Simulation summary

rigid-ion Morse (force field) predicts that SnSi2O6 in C2 (remark: doubtful: it relaxed to a cell whose proportions differ from the given one's by over 8%) has a mean atomic volume of 14.8 Å^3/atom.

GGA-PBE gives zinc-blende NbN in F-43m a mean atomic volume of 13.6 Å^3/atom. In experiments on NbN (Fm-3m), the volume is 10.52 Å³/atom (diffraction).

GGA-PBEsol predicts that PdCd3 in Pm-3m (-3% uniaxial deformation along [001]) has a mean atomic volume of 17.9 Å^3/atom.

GGA-PBEsol gives 27R-SiC ((0001) plane strained biaxially by +1.2%) a mean atomic volume of 10.6 Å^3/atom. Experiment gives unstrained SiC (27-layer polytype, R3m) a volume of 10.34 Å³/atom (diffraction).

r²SCAN predicts that zinc-blende GaP in F-43m has a mean atomic volume of 20.6 Å^3/atom. Measurements on GaP (F-43m) find a volume of 20.24 Å³/atom (diffraction).

MACE-MPA-0 (machine-learned potential) predicts that Cd4MnSe5 in R3m (under 2 GPa pressure) has a mean atomic volume of 28.1 Å^3/atom.

GGA-PBEsol predicts that Mg5SnO6 in Cmmm (at 5 GPa) has a mean atomic volume of 10.5 Å^3/atom.

GGA-PBEsol predicts that CsLaTi2S6 in P-6m2 (under 1.5 GPa pressure) has a mean atomic volume of 20.6 Å^3/atom.

GGA-PBEsol gives K2CdHgI6 in P4/mmm (under 4.5 GPa pressure) a mean atomic volume of 35.4 Å^3/atom.

MACE-MPA-0 (machine-learned potential) predicts that IrCo3Si4 in R3 has a mean atomic volume of 11.5 Å^3/atom.

r2SCAN+rVV10 gives SrZr3O6 in P4/mmm a mean atomic volume of 13.8 Å^3/atom.

GGA-PBE gives willemite-II Si3N4 in I-43d (+1.5% uniaxial strain along [001]) a mean atomic volume of 9.8 Å^3/atom. Measurements on unstrained Si3N4 (P63/m) find a volume of 10.40 Å³/atom (295 K, diffraction).

GGA-PBEsol predicts that Ba2AuSbSe4 in Pmmm has a mean atomic volume of 30.0 Å^3/atom.

GGA-PBEsol predicts that CsMnP in P4/nmm (non-spin-polarized) has a mean atomic volume of 30.0 Å^3/atom. Measurements on CsMnP (P4/nmm) find a volume of 26.67 Å³/atom (diffraction).

PBE+D3(BJ) predicts that Hf3SnSe8 in P-3m1 has a mean atomic volume of 24.8 Å^3/atom.

MACE-MPA-0 (machine-learned potential) predicts that AgAl in R-3m (-3% uniaxial strain along [1-100]) has a mean atomic volume of 16.7 Å^3/atom.